Calculated properties

* Ag2PbSeTe2 [Cmc21]: BLYP density of states N(E) averaged over approximately E_F ± 0.4 eV 0.584 states/eV per atom
* lutetium pyrogermanate [C2/m]: DFT-HSE06 E_f -2.70 eV/atom
* BaCaW2O8 [I-4]: PET-OMAD-S (machine-learned potential) V/N 14.7 Å3/atom
* magnesium nitride [R-3c]: DFT-r2SCAN static dielectric constant ε_0 11.8
* NaCuC2 [P4/mmm], uniaxially strained by -0.5% along [100]: DFT-r2SCAN c lattice constant 4.913 Å, mass density 2.702 g/cm^3, mean NN distance 1.756 Å, minimum first-shell distance around C 1.244 Å, maximum distance from C to its first-shell neighbors 1.244 Å, mean transverse normal strain 0.081 %; vs expt.: unstrained NaCuC2 (P4/mmm): c = 4.96 Å (X-ray powder diffraction)
* gamma-iron disilicide, under biaxial strain of +0.5% in the (111) plane: HSEsol calculated E_g 0.00 eV; vs expt.: unstrained FeSi2 (β, Cmce): band gap 0.85 eV (direct, approximate)
* KCuS [Pnma]: PET-OMAD-S (machine-learned potential) compression modulus 18 GPa
* Mg3HgTe4 [P-43m]: DFT-r2SCAN V/N 34.1 Å3/atom
* Ta2AgPdAl2 [C2/m]: SevenNet-l3i5 (machine-learned potential) V/N 16.4 Å3/atom
* Ca4TeSe3 [R-3m]: AM05 electron band mass 0.38 m_0
* Cu3SbS4 [P-43m]: DFT-r2SCAN density of states N(E) averaged over approximately E_F ± 0.4 eV 0.309 states/eV per atom
* InScN2 [I-42d]: PET-MAD-S 1.6+D3(BJ) (machine-learned potential) V/N 15.0 Å3/atom
* orthorhombic zinc monoarsenide, pressure: 4 GPa: DFT-PBEsol lowest ω_opt(Γ) (< 0 if imaginary) 47.16 cm-1, mean κ_lat (T = 300 K) 3.269 W/mK, isotropic average of the lattice thermal conductivity tensor at 300 K in the absence of isotopic disorder 3.285 W/mK; vs expt.: ZnAs (Pbca) at ambient pressure: thermal conductivity 2 W/(m K) (295 K, total conductivity measured at 2-400 K)
* Gd3ScO [Pm-3m]: DFT-HSE06 (remark: not the ground state) V/N 24.7 Å3/atom
* magnesium metasilicate [R32]: DFT-r2SCAN compression modulus 229 GPa; vs expt.: MgSiO3 (orthorhombic distorted perovskite, Pnma): bulk modulus 251 GPa (single crystal, 300 K, single-crystal XRD in DAC)
* Zr2NbC [P-6m2]: DFT-HSE06 V/N 17.4 Å3/atom
* KLaSSe [R3m]: DFT-r2SCAN electron band mass 0.68 m_0
* zinc-blende ZnS [F-43m], +3% strain along [110], no Poisson relaxation: DFT (LDA) elastic strain energy 6.701 meV per atom, uniaxial normal stress (compression negative) 4.212 GPa
* Pb2CdI6 [P-31m], at 1.5 GPa: HSE06+D3 cell length a 7.660 Å, c lattice constant 6.754 Å, mass density 6.234 g/cm^3, mean NN distance 3.043 Å, minimum first-shell distance around I 3.002 Å, maximum distance from I to its first-shell neighbors 3.187 Å
* LiCa2NSe [P4/mmm]: LAK V/N 18.8 Å3/atom
* InZrAg [P63/mmc]: DFT-PBEsol E_f -0.25 eV/atom
* La2Cu3Ge [Pmm2]: OFR2 V/N 21.0 Å3/atom
* Ca3Mg2Cu2P4 [P-3m1]: MACE-MPA-0 (machine-learned potential) compression modulus 68 GPa
* ZrMoS4 [Pmmn]: rVV10 lowest ω_opt(Γ) (< 0 if imaginary) 22.43 cm-1